DFT results

1. rhombohedral BaMgTe2 in R-3m: r2SCAN+rVV10, with faces that a learned potential relaxed and DFT didn't nanoparticle formation energy ΔE_f at a size of 5 nm, using slab models relaxed only with a machine-learned interatomic potential -1.375 eV atom⁻¹
2. rhombohedral WBS3 in R3m: HSE06+D3 computed smallest direct gap 2.66 eV, bandgap calculated with spin–orbit coupling (SOC) 1.48 eV, mass per unit volume 6.32 g cm⁻³, signed distance to the hull of all other phases (positive above) 14 meV per atom
3. triclinic HfGe7Si4Se24(1 0 2) surface in P1: r2SCAN+rVV10 surface energy γ 0.52 J/m²
4. NiCu3 in Pm-3m, (111) surface: DFT (r2SCAN) adsorption energy of the undissociated H2S molecule with the r²SCAN meta-GGA -0.81 eV
5. ordered inverse spinel magnesium gallate in P4_122: hybrid DFT (HSE06) computed energy gap 4.76 eV
6. orthorhombic TaNbO5 in Pnma: DFT (r2SCAN) K_0 114 GPa
7. Zn4ReN5 in I-4: hybrid DFT (HSE06) computed smallest direct gap 2.53 eV, bandgap calculated with spin–orbit coupling (SOC) 2.52 eV, mass per unit volume 6.98 g cm⁻³, signed distance to the hull of all other phases (positive above) 9 meV per atom
8. Co2Pt5Cu2 in P-3m1: DFT (r2SCAN) (remark: the magnetic order is undecided) magnetization M 0.00 Bohr magnetons per atom
9. TiAu2 in I4/mmm, (112) surface: DFT (r2SCAN) work function 4.04 eV
10. orthorhombic TiAgAu in Pnma: DFT (r2SCAN) magnetization M 0.00 Bohr magnetons per atom
11. monoclinic copper molybdate in P2_1/m: r2SCAN+rVV10 G 33 GPa, Young's modulus of elasticity 82 GPa
12. rhombohedral Mo6Ni3GaN2 in R32: DFT (r2SCAN) mass per unit volume 9.56 g cm⁻³, E_coh per atom 5.33 eV atom⁻¹, electronic DOS g(E_F) 0.622 per eV per atom
13. RbSc2Hf4B10O2 in P3m1: r2SCAN, for its lowest face specific surface energy 0.22 J/m², work function Φ 2.61 eV
14. orthorhombic ordered Ta1.5Nb0.5Si(1 0 0) surface in Fmm2: DFT (r2SCAN) surface energy γ 2.74 J/m²
15. rhombohedral gadolinium oxide in R-3c: DFT (r2SCAN) mean atomic volume 15.3 Å3/atom; vs lab value: Gd2O3 (Ia-3): volume = 15.70 Å³/atom (diffraction)
16. Cs2AgVSe4 in Fddd: DFT (r2SCAN) high-frequency dielectric constant ε_∞ (r2SCAN) 5.22
17. Na2MgHfTe4 in P2/m: r2SCAN+rVV10 computed energy gap 0.55 eV
18. rhombohedral (As4S6)(S8)3 in R3: hybrid DFT (HSE06) computed smallest direct gap 3.44 eV
19. orthorhombic La5NiBi2(1 0 1) surface in Pnma: DFT (r2SCAN) surface energy γ 0.77 J/m²
20. monoclinic CrAl2C2(3 0 -1) surface in C2: DFT (r2SCAN) work function 3.99 eV
21. LaRh2Al3 in P6/mmm: DFT (r2SCAN) K_0 125 GPa
22. InTa2WSe6 in P-6: r2SCAN+rVV10 magnetization M 0.00 Bohr magnetons per atom
23. tetragonal Zn2SnSiP4 in I-4, V(Zn)⁰ center: DFT (r2SCAN) M_tot(with vacancy) − M_tot(pristine) 1.55 Bohr magnetons
24. ε-tricopper antimonide: DFT (r2SCAN) (remark: with most of the surface rearranged) area-averaged γ of the equilibrium crystal shape (ECS) 0.44 J/m², dominant facet family's share of the equilibrium crystal shape (ECS) area 38 %, flatness of the crystal's equilibrium form 1.32, elongation of the Wulff shape 1.27, equilibrium crystal shape (ECS) sphericity Ψ 0.88, E_f of a 5 nm nanoparticle 0.156 eV atom⁻¹
25. rhombohedral silver niobate in R-3: DFT (r2SCAN) formation energy -2.08 eV atom⁻¹
26. La3ScO6 in R-3: DFT (r2SCAN) mean atomic volume 16.5 Å3/atom
27. orthorhombic Rb2CaCdF6 in Pmc2_1: DFT (r2SCAN) mean atomic volume 17.3 Å3/atom
28. monoclinic LiRuO2 in C2/m: DFT (r2SCAN) G 56 GPa, Young's modulus of elasticity 146 GPa
29. orthorhombic Er2RhSi2B in Fddd, V(Er)⁰ center, Er-rich: r2SCAN+rVV10 formation energy E_f 4.47 eV
30. Mg6Cr2RhV9O24 in P-1: r2SCAN+U largest site-resolved magnetic moment 2.41 Bohr magnetons, magnetic polarization J 0.31 T, ferromagnetic stabilization energy relative to the lowest competing magnetic order -16 meV per magnetic atom
31. tetragonal Sc3SiSb(0 0 1) surface in P4/nmm: the study of adsorption in HSE06 (starting from r2SCAN's structures) E_ads(O) from HSE06 -0.11 eV
32. InGaTe2 in Pbca: r2SCAN+rVV10 computed energy gap 0.71 eV